Computed values

Q: What does PBEsol give for S on the N site (next to 1 Ge and 2 Si) in GeSiN2O [P21] (with 25% sulfur)?
A: The lattice parameter a is 5.595 Å, the unit cell dimension b is 5.249 Å, the c lattice constant is 5.520 Å, the average distance from the dopant site to its 3 nearest neighbors is 2.249 Å and the relative change in mean atomic volume is 10.00 %.

Q: What does PBEsol give for W on the Ta site (site 2 of 2) in tantalum niobium nitride TaNbN2 [Cm] (substitution level 1/8)?
A: The lattice parameter a is 10.60 Å, the unit cell dimension b is 2.883 Å, the c lattice constant is 5.770 Å, the average distance from the dopant site to its 6 nearest neighbors is 2.190 Å and the relative change in mean atomic volume is -0.414 %.

Task: estimate the PBEsol result for the indium aluminum phosphide InAl3P4 [I-42m].
Answer: lattice parameter a 5.568 Å and c lattice constant 11.12 Å

Q: What does PBEsol give for ferroelectric LiNbO3 [R3c]?
A: The lattice parameter a is 5.134 Å and the c lattice constant is 13.83 Å.
When it is measured, a = 5.152, c = 13.834 Å (powder XRD).

Task: estimate the PBE result for C substituting for N in wurtzite AlN [P63mc] (1 in 18).
Answer: lattice parameter a 3.148 Å, c lattice constant 5.002 Å, average distance from the dopant site to its 4 nearest neighbors 1.966 Å and relative change in mean atomic volume 0.989 %

Q: What does PBEsol give for As on the Ge site (site 1 of 2) in Si2CGe [Cm] (with 12.5% arsenic)?
A: The lattice parameter a is 11.37 Å, the unit cell dimension b is 3.424 Å, the c lattice constant is 6.208 Å, the average distance from the dopant site to its 4 nearest neighbors is 2.381 Å and the relative change in mean atomic volume is -0.097 %.

Task: estimate the r2SCAN result for In on the Ge site in Ti3VSi2Ge2 [Pmmm] (substitution level 1/8).
Answer: lattice parameter a 3.605 Å, unit cell dimension b 4.413 Å, c lattice constant 7.539 Å, average distance from the dopant site to its 12 nearest neighbors 2.821 Å and relative change in mean atomic volume 1.180 %

Task: estimate the PBEsol result for SrAu5 [P6/mmm] (remark: doubtful: the k-mesh, or the interpolation on it, may be too coarse).
Answer: lattice parameter a 5.571 Å, c lattice constant 4.603 Å, theoretical density 14.39 g/cm3, average nearest-neighbour interatomic distance 2.865 Å and average bond length from Sr to its 18 closest atoms 3.481 Å
Measurements on it find a = 5.627, c = 4.616 Å (diffraction).

Q: What does PBEsol give for Cu substituting for Fe in LuFe2 [Fd-3m] (1 in 16)?
A: The lattice parameter a is 7.034 Å, the average distance from the dopant site to its 6 nearest neighbors is 2.537 Å and the relative change in mean atomic volume is 1.037 %.

Task: estimate the PBEsol result for the zirconium titanium nitride ZrTi3N4 [C2/m].
Answer: lattice parameter a 10.07 Å, unit cell dimension b 3.039 Å, c lattice constant 5.286 Å, theoretical density 6.062 g/cm3, average nearest-neighbour interatomic distance 2.096 Å and β (conventional cell) 99.98 degrees

Q: What does PBEsol give for Ca2GaSn intermetallic [Amm2]?
A: The lattice parameter a is 4.312 Å, the unit cell dimension b is 4.533 Å and the c lattice constant is 11.27 Å.

Task: estimate the PBEsol result for Sn2Sb2Se5 [Cm].
Answer: lattice parameter a 12.98 Å, unit cell dimension b 5.822 Å, c lattice constant 9.193 Å, theoretical density 5.898 g/cm3, average nearest-neighbour interatomic distance 2.775 Å and average bond length from Sb to its 6 closest atoms 2.881 Å